Formula & Space group & Case & Functional & Remark & Result & lab value \\
\hline
MgZnTe$_{2}$ & P-4m2, #115 & +3% (001) biaxial strain & GGA-PBEsol & - & lowest optical phonon at the zone centre (negative if imaginary) 56.11 cm⁻¹ & - \\
2H-CuInO$_{2}$ & - & uniaxially strained by +3% along [0001], zero transverse strain & GGA-PBEsol & doubtful: the gap is so narrow that the bands may be crossed or inverted & calculated band gap 0.11 eV & - \\
Ge$_{3}$Si$_{5}$ & Pm, #6 & - & GGA-PBE & - & calculated band gap 0.41 eV & - \\
MgCdGeSiO$_{6}$ & R3, #146 & +3% (0001) biaxial strain & GGA-PBEsol & - & hole mass (harmonic mean over directions) 2.097 m_e; energy relative to the unstrained cell 23.87 meV/atom; mean in-plane stress, positive in tension 12.46 GPa & - \\
SrRuO3 & I4/mcm & +1.5% biaxial strain in the (110) plane & SCAN & - & density of states within about 0.2 eV of the Fermi level 0.258 states/eV per atom; spin polarisation near the Fermi level -92.52 %; largest spin moment on one atom 1.418 μB & unstrained SrRuO3 (Pnma): ordered moment = 1.4 μB (for Ru, neutron powder diffraction) \\
ZrTi$_{3}$Si$_{3}$Ge & Pm, #6 & +2.4% (001) biaxial strain, out-of-plane dimension fixed & r²SCAN & - & calculated band gap 0.00 eV & - \\
CdSnO$_{2}$ & P4/nmm, #129 & - & LDA & - & formation energy -1.25 eV/atom & - \\
CoPd$_{3}$Ni$_{2}$Si$_{3}$ & P3m1, #156 & - & MACE-MPA-0 (machine-learned potential) & - & elastic constant C11 193.1 GPa; elastic constant C12 127.9 GPa; elastic constant C13 114.4 GPa; elastic constant C33 134.3 GPa; elastic constant C44 -22.23 GPa & - \\